| formula | symmetry | case | theory | bulk modulus [GPa] | experiment |
|---|---|---|---|---|---|
| RbNbB2O6 | R-3m | - | r²SCAN | 67 | - |
| CuLaS2 | P21/c | - | r²SCAN | 71 | - |
| Mn2CsP2 | I4/mmm | - | r²SCAN | 30 | - |
| CrPt2O6 | P42/mnm | - | r2SCAN+U | 251 | - |
| Ca2Pd2Al | C2/c | - | r²SCAN | 67 | - |
| MoBe2C2 | P63/mmc | - | GGA-PBE | 265 | - |
| Li6Cd3As4 | Pmm2 | - | r²SCAN | 48 | - |
| V3O2N2H | P-6m2 | - | GGA-PBE | 277 | - |
| MnBi (manganese bismuth) | P4/mmm | - | r²SCAN | 50 | - |
| alpha-hafnium nitride bromide | - | - | r2SCAN+rVV10 | 46 | - |
| SrGaSn | P-6m2 | - | r²SCAN | 43 | - |
| Ta2AgNaO6 | R-3 | - | r²SCAN | 99 | - |
| ZrP | Fm-3m | - | r²SCAN | 142 | - |
| CaMnCo3B4 | P-1 | - | r²SCAN | 186 | - |
| SnRh6YB2 | Fm-3m | - | r²SCAN | 206 | - |
| ZnCu2NiSb2 | R3m | - | r²SCAN | 105 | - |
| Sn4In5Sc3 | Pmmm | - | r²SCAN | 65 | - |
| PbB6 (lead hexaboride) | Pm-3m | - | r²SCAN | 157 | - |
| CaLi3F5 | Cmcm | - | r²SCAN | 69 | - |
| Pd3BiO4 | Pm-3n | - | r2SCAN+rVV10 | 191 | - |
| CrNbO4 (chromium niobate) | I41md | - | r2SCAN+U | 224 | CrNbO4 (alloy, P42/mnm): bulk modulus 180 GPa |
| Ru3YB2 | P6/mmm | no spin | r²SCAN | 236 | - |
| Mn2Zr3 | I4/mmm | - | r²SCAN | 86 | - |
| Li7NH4 | I4/mmm | - | r²SCAN | 36 | - |
| Ni2MnTa6 | I4/mcm | no spin | r²SCAN | 224 | - |
| In3Zr | I4/mmm | - | r²SCAN | 84 | - |
| Cu3KO4 | P4/mmm | - | r2SCAN+rVV10 | 68 | - |
| TaAgS3 | Cmcm | - | r2SCAN+rVV10 | 98 | - |
| ScBiSe3 | P2/m | - | r2SCAN+rVV10 | 35 | - |
| Gd2ThO2S3 | I4mm | - | r²SCAN | 95 | - |
| SnZn2Ir4Mn | P4/mmm | - | r²SCAN | 225 | - |
| RbCoO2 | I-42d | - | r2SCAN+rVV10 | 65 | - |